DFT results

LaRh$_2$Zn$_2$ [I4/mmm] | r2SCAN | width of the photon-energy range with hyperbolic dispersion: 0.00 eV | mean imaginary part of the interband dielectric function from 800 to 2500 nm: 25
La$_2$Pt$_6$SnSi [Pmmn] | r2SCAN | mean Bader atomic volume of lanthanum: 21.2 Å³ | mean Bader atomic volume of platinum: 22.8 Å³ | mean Bader atomic volume of tin: 19.8 Å³ | mean Bader atomic volume of silicon: 9.8 Å³
beta-magnesium pyrophosphate [C2/m] | GW (G0W0 from r²SCAN) | calculated energy band gap: 9.21 eV
Rh2AuIn [Fm-3m] | r2SCAN | unscreened Drude plasma frequency ħω_p: 5.13 eV | −ε′/ε″ (633 nm): 0.24 | fraction of incident sunlight absorbed by an opaque specimen: 39 % | visible light transmittance of a 10 nm film: 26 % | mean imaginary part of the interband dielectric function from 800 to 2500 nm: 31
orthorhombic manganese phosphide | r2SCAN | unscreened Drude plasma frequency ħω_p: 2.57 eV | first (lowest) plasmon energy: 22.10 eV | fraction of incident sunlight absorbed by an opaque specimen: 49 % | visible light transmittance of a 10 nm film: 24 % | mean imaginary part of the interband dielectric function from 800 to 2500 nm: 30
C$_{13}$H$_{15}$ClN$_2$O [P2$_1$] | r²SCAN+rVV10 | bulk modulus: 14 GPa
Sc$_2$Rh$_4$Ir$_2$B [I4/mmm] | r2SCAN | plasma energy ħω_p: 5.27 eV | root-mean-square Fermi velocity: 5.59 ×10⁵ m/s | figure of merit ρ$_{0λ}$: 10.1 ×10⁻¹⁶ Ω m² | lowest free-carrier plasma energy: 5.13 eV | ω$_p$,max: 5.53 eV | ρλ along the most favorable axis: 9.51 ×10⁻¹⁶ Ω m²
LiGeSe$_2$ [P$\bar{1}$] | r2SCAN | elastic stiffness constant C$_{44}$: 19.6 GPa | elastic stiffness constant C$_{55}$: 11.4 GPa | elastic stiffness constant C$_{66}$: 11.3 GPa | elastic stiffness constant C$_{14}$: -0.5 GPa | elastic stiffness constant C$_{15}$: -0.9 GPa | elastic stiffness constant C$_{16}$: -2.4 GPa
Cs$_2$RbCa$_2$Cl$_7$ [I4/mmm] | r²SCAN+rVV10 | mean Bader atomic volume of cesium: 39.5 Å³ | mean Bader atomic volume of rubidium: 30.8 Å³ | mean Bader atomic volume of calcium: 12.5 Å³ | mean Bader atomic volume of chlorine: 35.3 Å³
PdCu$_4$Ag [F$\bar{4}$3m] | r2SCAN | bulk modulus: 148 GPa
C$_8$H$_{14}$Cl$_2$Cu$_2$N$_4$S$_2$ [P2$_1$/c] | r²SCAN+rVV10 | mean atomic volume: 11.2 Å3/atom; vs measured: volume = 11.77 Å³/atom (296 K, diffraction)
Sr2Ir2InSn3 [Cm] | r2SCAN | calculated energy band gap: 0.00 eV
Ba$_2$GdAmO$_6$ [Fm$\bar{3}$m] | r2SCAN | modulus of the Gd atomic spin moment with SO coupling: 6.78 μ_B | modulus of the Am atomic spin moment with SO coupling: 3.75 μ_B
NdGa [Cmcm] | r2SCAN | mean Bader atomic volume of neodymium: 24.1 Å³ | mean Bader atomic volume of gallium: 28.7 Å³
La3Mg3AuTl2 [P-62m] | r2SCAN | EFG V$_{zz}$ (La): 7.07 ×10²¹ V/m² | asymmetry parameter of the electric field gradient at La: 0.69 | magnitude of C$_Q$(La): 35.2 MHz | max. NQR freq. (La): 7.17 MHz | EFG V$_{zz}$ (Mg): -0.17 ×10²¹ V/m² | asymmetry parameter of the electric field gradient at Mg: 0.15
K2NdPmS4 [P2/m] | HSE06 (remark: 4f levels left out) | calculated energy band gap: 3.12 eV
Ca8ZnAl2 [C2/m] | r2SCAN | bulk modulus of elasticity: 25.5 GPa
Na$_2$TiOS$_2$ [P2$_1$/c] | r2SCAN | elastic stiffness constant C$_{11}$: 44.4 GPa | elastic stiffness constant C$_{12}$: 18.8 GPa | elastic stiffness constant C$_{13}$: 21.0 GPa | elastic stiffness constant C$_{22}$: 56.5 GPa | elastic stiffness constant C$_{23}$: 21.1 GPa | elastic stiffness constant C$_{33}$: 71.3 GPa
Fe2SbSe3 [Pm] | r2SCAN | elastic stiffness constant C$_{11}$: 92.4 GPa | elastic stiffness constant C$_{12}$: 39.3 GPa | elastic stiffness constant C$_{13}$: 25.5 GPa | elastic stiffness constant C$_{22}$: 88.5 GPa | elastic stiffness constant C$_{23}$: 27.5 GPa | elastic stiffness constant C$_{33}$: 111 GPa
Cr$_3$IrN [Pm$\bar{3}$m] | r2SCAN | 3d-projected electron count per Cr site in the occupied bands: 4.8 | barycentre of the filled part of the Cr 3d band referenced to the Fermi energy: -2.40 eV | 5d-projected electron count per Ir site in the occupied bands: 8.0 | barycentre of the filled part of the Ir 5d band referenced to the Fermi energy: -2.74 eV | 2p-projected electron count per N site in the occupied bands: 4.2 | barycentre of the filled part of the N 2p band referenced to the Fermi energy: -6.33 eV
Sc$_3$Ir$_6$Si$_5$ [Pmmn] | r2SCAN | 3d-projected electron count per Sc site in the occupied bands: 1.9 | barycentre of the filled part of the Sc 3d band referenced to the Fermi energy: -2.74 eV | 5d-projected electron count per Ir site in the occupied bands: 8.1 | barycentre of the filled part of the Ir 5d band referenced to the Fermi energy: -3.68 eV | 3p-projected electron count per Si site in the occupied bands: 2.9 | barycentre of the filled part of the Si 3p band referenced to the Fermi energy: -4.73 eV
Mg$_2$Pd$_3$Si$_2$ [R3m] | r2SCAN (remark: metallic, and in good metals electrons carry most of the heat) | B/G: 2.85 | longitudinal speed of sound: 5.26 km/s | sound velocity v$_T$ (shear mode): 2.57 km/s | Debye sound velocity v$_D$: 2.89 km/s | Θ$_D$: 344 K | theoretical minimum κ$_L$: 0.93 W m⁻¹ K⁻¹
Hf2Co3Si5 [Cmc21] | r2SCAN | average Hf Bader charge: 1.65 e | average Co Bader charge: -1.09 e | average Si Bader charge: -0.01 e
Au$_4$GaGe [P2/m] | r2SCAN | EFG V$_{zz}$ (Ga): -9.05 ×10²¹ V/m² | asymmetry parameter of the electric field gradient at Ga: 0.40 | magnitude of C$_Q$(Ga): 37.4 MHz | max. NQR freq. (Ga): 19.2 MHz | EFG V$_{zz}$ (Ge): -9.89 ×10²¹ V/m² | asymmetry parameter of the electric field gradient at Ge: 0.41